Crystal	Symmetry	Case	Functional	Remark	Result	measured
HfMn4Al8	No. 139	applied [110]–[001] shear of +2.25%	GGA-PBE	-	density of states within about 0.4 eV of the Fermi energy 0.666 states/eV per atom; E_strain 1.815 meV atom⁻¹; shear stress 1.826 GPa	-
SnSiC2	P-4m2	+1.6% biaxial strain in the (001) plane	PBE0	-	calculated lowest direct bandgap 3.472 eV	-
RbBr	Pm-3m	on the lattice of CsBr	r²SCAN	-	calculated energy band gap 4.4 eV	unstrained RbBr (Fm-3m): band gap 7.2 eV
1H-CaAlSi	-	biaxial ε_∥ = +1%, (0001) plane	GGA-PBE	-	unit cell dimension a 4.247 Å; lattice parameter c 4.351 Å; mass per unit volume 2.324 g/cc; average nearest-neighbour interatomic distance 2.727 Å; minimum first-shell distance around Ca 3.278 Å; maximum distance from Ca to its first-shell neighbors 3.278 Å	unstrained CaAlSi (hexagonal 1H, flat AlSi planes, P-6m2): a = 4.196, c = 4.414 Å (single crystal, synchrotron x-ray and neutron diffraction)
MnFeNi6	P4/mmm	-	SCAN	doubtful: it includes the strain energy of another functional's geometry	enthalpy of formation -0.2 eV/atom	-
antiperovskite Sc3AlC	Pm-3m	-	GGA-PBEsol	-	Voigt–Reuss–Hill shear modulus 87.75 GPa; Hill Young's modulus E_H 206.5 GPa; elastic stiffness constant C11 234.2 GPa; elastic stiffness constant C12 42.47 GPa; elastic stiffness constant C44 82.72 GPa; Poisson's ratio (Hill) 0.176	-
Al3BP2As2	No. 25	-	MACE-MPA-0 (machine-learned potential)	without LO-TO splitting	highest optical phonon frequency at Γ 450 1/cm	-
MgZn6O7	No. 160	biaxial ε_∥ = +1%, (0001) plane	GGA-PBEsol	-	m_e* 0.15 mₑ	-
In5Al3P4As4	Cm	-	GGA-PBEsol	-	cell volume per atom 25 Å³/atom	-
Mn3AlB2	No. 194	-	GGA-PBE	-	largest local spin magnetic moment μ_spin 1.960 Bohr magnetons	-
titanium(II) selenide	No. 194	cell parameters taken from TiTe	r²SCAN	-	calculated energy band gap 0.0 eV	-
Fe6CoPt	No. 123	-	GGA-PBEsol	-	magnetization M 2.3 Bohr magnetons per atom	-
Pd2AuAg	No. 225	-	LDA	without LO-TO splitting	highest optical phonon frequency at Γ 192 1/cm	-
TaNbC2	No. 123	cell parameters taken from TaNbN2	TPSS	-	density of states within about 0.2 eV of the Fermi energy 0.316 states/eV per atom	-
FeSi-type osmium monosilicide	-	-	GGA-PBEsol	-	bulk modulus B 234 GPa	-
CdBr2	-	sheet, +1.5% biaxial strain in its plane	GGA-PBE	-	average nearest-neighbour interatomic distance 2.832 Å; vertical height h between the lowest and highest atoms 3.076 Å; minimum first-shell distance around Br 2.832 Å; maximum distance from Br to its first-shell neighbors 2.832 Å	-